Simulation summary

rev-vdW-DF2 predicts that monoclinic MnCl₂ (C2/m, #12) (-2% biaxial strain parallel to (001)) has a net magnetization of 0.0 μ_B/atom.
r2SCAN+rVV10 predicts that TiGaCl6 (R3) has a net magnetization of 0.1 μ_B/atom.
GGA-PBEsol gives B2 VFe a net magnetization of 0.4 μ_B/atom. In the lab, VFe (Pm-3m) shows a saturation moment per atom of 0.49 μB (CuZn type, 0 K, ordered state).
PBEsol+U gives monoclinic NiAlF₅ (C2/m, #12) (+0.8% biaxial strain parallel to (001)) a net magnetization of 0.0 μ_B/atom.
LAK gives monoclinic CrMnPGe (Cm, #8) (-3% uniaxial deformation along [100]) (remark: doubtful) a net magnetization of 0.0 μ_B/atom.
GGA-PBEsol gives orthorhombic FeCoPtNi (Pmmm, #47) (-0.75% uniaxial deformation along [010]) a net magnetization of 1.4 μ_B/atom. Experiment gives unstrained FeCoPtNi (alloy, Fm-3m) a saturation moment per atom of 1.452 μB (50 K, isothermal magnetization).
GGA-PBE gives tetragonal CoCuIn₂ (P4/mmm, #123) (remark: not the ground state) a net magnetization of 0.2 μ_B/atom.
GGA-PBEsol gives monoclinic HfVO₄ (Pc, #7) (-2% biaxial strain parallel to (001)) a net magnetization of 0.2 μ_B/atom.
WC gives Zn2VGe2 (Imm2) a net magnetization of 0.3 μ_B/atom.
PBE+U gives tetragonal CsMg₂V₃O₁₀ (P4/mmm, #123) a net magnetization of 0.0 μ_B/atom.
PBE+U predicts that rhombohedral Bi₂AlFeO₆ (R3, #146) (remark: not the ground state) has a net magnetization of 0.5 μ_B/atom.
GGA-PBEsol predicts that rock-salt TbAs (+0.5% uniaxial deformation along [110]) has a net magnetization of 3.0 μ_B/atom.
GGA-PBE gives orthorhombic PdCo₂B (Pnma, #62) a net magnetization of 0.6 μ_B/atom.
GGA-PBEsol predicts that monoclinic RuIrCo₂ (C2/m, #12) (-0.8% uniaxial deformation along [010]) has a net magnetization of 0.6 μ_B/atom.
GGA-PBE predicts that tetragonal La₂CoAlO₆ (P4/mmm, #123) has a net magnetization of 0.0 μ_B/atom.
r2SCAN+D4 gives tetragonal TmCuAs₂ (P4/nmm, #129) (remark: not the ground state) a net magnetization of 0.4 μ_B/atom.
GGA-PBE gives orthorhombic AuNi₂ (Immm, #71) (with the lattice vectors of PtNi₂) a net magnetization of 0.3 μ_B/atom.
GGA-PBEsol predicts that rhombohedral NaVS₂ (R3m, #160) has a net magnetization of 0.5 μ_B/atom.
rSCAN predicts that calcite-type VBO₃ (spins antiparallel between neighbouring (0001) planes) has a net magnetization of 0.0 μ_B/atom. In the lab, VBO3 (R-3c) shows a saturation moment per atom of 0.362 μB (single crystal, static magnetisation).
r²SCAN gives OsFe3B4 (Pm) a net magnetization of 0.7 μ_B/atom.
GGA-PBE gives tetragonal MnCuAl₄ (I422, #97) a net magnetization of 0.2 μ_B/atom.
r²SCAN predicts that trigonal Na₁₁Tl₃Mn₂O₉ (P3, #143) has a net magnetization of 0.4 μ_B/atom.
rSCAN predicts that B2 NiMn (P = 20 GPa) has a net magnetization of 2.3 μ_B/atom.
GGA-PBEsol predicts that CaCu5-type LaCo5 (P6/mmm) has a net magnetization of 1.1 μ_B/atom. Measurements on it find a saturation moment per atom of 1.18 μB (CaCu5 type).
GGA-PBE gives L12 Ni3Fe (Pm-3m) a net magnetization of 1.2 μ_B/atom. Measurements on it find a saturation moment per atom of 1.2 μB (Cu3Au type, ordered, approximate).
rSCAN gives orthorhombic VSe (Cmcm, #63) a net magnetization of 0.0 μ_B/atom.
PW91 gives monoclinic MnFe₃ (P2/m, #10) a net magnetization of 1.8 μ_B/atom.
GGA-PBE gives cubic Ta₄Co₇Ge₆ (Im3̄m, #229) a net magnetization of 0.3 μ_B/atom.
GGA-PBE gives cubic CsMo₂O₆ (Fd3̄m, #227) a net magnetization of 0.1 μ_B/atom.
GGA-PBE predicts that orthorhombic Nb₂VRe₃Ge₃ (Ima2, #46) has a net magnetization of 0.0 μ_B/atom.
r2SCAN+rVV10 predicts that tetragonal VWN₂Se₂ (P4/mmm, #123) (-1.5% biaxial strain parallel to (001)) has a net magnetization of 0.3 μ_B/atom.
MS2 gives D019 Fe3Sn (P63/mmc) (spins alternating (0001) planes) a net magnetization of 0.0 μ_B/atom. Measurements on Fe3Sn (P63/mmc) find a saturation moment per atom of 1.7 μB (single crystal, 2 K, SQUID magnetometry).